Calculated properties

## NaAc₂FeSe₆ (space group Fm3̄m)
HISS results
calculated band gap: 0.0 eV

## Co2Ti3Al3 (space group P4/mmm)
r²SCAN results
volume: 14 Å³ per atom

## Zr₂FeAl₃ (space group R3̄m), parallel spin configuration
GGA-PBEsol results
net magnetic moment: 0.3 μB per atom

## Li₄RhO₄ (space group I4/m)
HSE results
bulk modulus: 69 GPa

## Ni₂Se₃ (space group R3̄)
PET-OMat-S (machine-learned potential) results
shear modulus (Hill average): 33.47 GPa
Young's modulus (Hill average): 86.57 GPa
elastic constant C11: 145.1 GPa
elastic constant C12: 63.00 GPa
elastic constant C13: 44.15 GPa
elastic constant C33: 76.56 GPa

## Na₃GaI₄ (space group I4/mmm), +3% axial strain along [110] at fixed cross-section
GGA-PBEsol results
calculated band gap: 1.9 eV

## Be₁₂V (space group I4/mmm)
GGA-PBEsol results
density of states within about 0.4 eV of the Fermi level: 0.233 states/eV per atom
spin polarisation near the Fermi level: -0.22 %
largest spin moment on one atom: 0.311 μB

## CrNi3 (space group Pmmm)
PBEsol+DMFT results
largest lasting moment of a d shell in the paramagnet: 0.960 μB
largest instantaneous moment of a d shell: 2.269 μB
mass enhancement of the quasiparticles: 1.819

## ordered Ga₀.₂₅Al₀.₇₅P (space group Pmm2), ε_biax = -0.75% in the (100) plane
DD-RSH-CAM results
calculated smallest direct gap: 2.254 eV

## MgGa₂SnN₄ (space group Fmm2)
r²SCAN results
onset of strong absorption (10 per μm): 3.208 eV
reflectance at 589 nm: 18.75 %
refractive index at 589 nm: 2.487
extinction coefficient at 589 nm: 0.291
refractive index at 193 nm: 2.570
extinction coefficient at 193 nm: 1.088

## NaCl₃ (space group R3̄m)
vdW-DF-cx results
volume: 29 Å³ per atom

## Ga2Al3P5 (space group Cm)
GGA-PBEsol results
onset of strong absorption (10 per μm): 2.965 eV
reflectance at 589 nm: 31.49 %
refractive index at 589 nm: 3.558
extinction coefficient at 589 nm: 0.008
refractive index at 193 nm: 1.203
extinction coefficient at 193 nm: 2.771

## TiTaCr₂N₄ (space group Pmm2), under 4.5 GPa
SCAN results
remark: doubtful
reflectance at 589 nm: 36.69 %
refractive index at 589 nm: 2.051
extinction coefficient at 589 nm: 1.910
refractive index at 193 nm: 2.348
extinction coefficient at 193 nm: 1.602

## ordered MgS₀.₂₅Se₀.₅Te₀.₂₅ (space group Ama2)
N12 results
mean electronic relative permittivity: 4.740
onset of strong absorption (10 per μm): 3.891 eV
reflectance at 589 nm: 17.49 %
refractive index at 589 nm: 2.438
extinction coefficient at 589 nm: 0.013
refractive index at 193 nm: 2.282

## IrRh6In (space group P4/mmm)
HSE results
formation energy: -0.2 eV per atom

## IrCuZn₆ (space group Pmm2)
r²SCAN results
elastic Debye temperature: 321.2 K

## MgAg₂GeSe₄ (space group Aem2)
BEEF-vdW results
remark: doubtful: it includes the strain energy of another functional's geometry
formation energy: -0.4 eV per atom

## Cr₃Pt₅ (space group P4/mmm)
GGA-PBEsol results
remark: doubtful: it relaxed to a cell whose proportions differ from the given one's by over 8%
volume: 14 Å³ per atom

## Cs₃SnSb₃ (space group Cm)
MACE-MPA-0 (machine-learned potential) results
formation energy: -0.4 eV per atom

## KAuCdS₂ (space group P2/c)
HSE results
calculated smallest direct gap: 3.481 eV
hole mass (harmonic mean over directions): 0.911 m_e

## Mn₃Sn (space group Fm3̄m)
LDA results
remark: not the ground state
net magnetic moment: 2.5 μB per atom

## 1T-PdSe2 (space group P-3m1)
optPBE-vdW results
volume: 21 Å³ per atom
measured: PdSe2 (Pbca): volume 21.20 Å³/atom (diffraction)

## Ti₆NiPt (space group Pm3̄)
r²SCAN+rVV10 results
formation energy: -0.4 eV per atom

## ZnLuAlS4 (space group I-4)
GGA-PBEsol results
density: 4.488 g/cm³
mean distance to the nearest neighbour: 2.313 Å
lattice constant a: 6.135 Å
lattice constant c: 7.776 Å
mean distance from the S site to its 3 nearest neighbours: 2.396 Å

## Cd₂SnS₃ (space group Immm)
LAK results
remark: doubtful: it includes the strain energy of another functional's geometry
formation energy: -0.6 eV per atom

## MnGaAl (space group P42/mmc)
SevenNet-l3i5 (machine-learned potential) results
elastic constant C44: 47.33 GPa
Poisson's ratio (Hill average): 0.277
longitudinal speed of sound in a polycrystal: 5.727 km/s
transverse speed of sound in a polycrystal: 3.183 km/s
elastic Debye temperature: 419.4 K

## PbTl₂MoWO₈ (space group R3m)
BLYP results
calculated band gap: 3.5 eV

## RhAu8 (space group I4/mmm), -1.5% uniaxial strain along [001]
SOGGA results
density of states within about 0.2 eV of the Fermi level: 0.525 states/eV per atom
energy relative to the unstrained cell: 0.411 meV/atom
uniaxial stress, positive in tension: -0.537 GPa

## C10H10F6IN2P (space group C2/m), -1.5% biaxial strain in the (100) plane, other dimensions held
CAM-B3LYP results
calculated smallest direct gap: 7.763 eV

## YIrAl (space group P6̄2m), same cell size and shape as UIrAl
HSE results
density of states within about 0.2 eV of the Fermi level: 0.609 states/eV per atom

## Zn8S5Se2Te (space group P3m1), +1.5% biaxial strain in the (0001) plane, other dimensions held
PET-OMAD-S (machine-learned potential) results
energy relative to the unstrained cell: 4.571 meV/atom
mean in-plane stress, positive in tension: 2.239 GPa

## Ir₃Rh₂ (space group I4/mmm)
PBEsol+SOC results
density of states within about 0.2 eV of the Fermi level: 1.092 states/eV per atom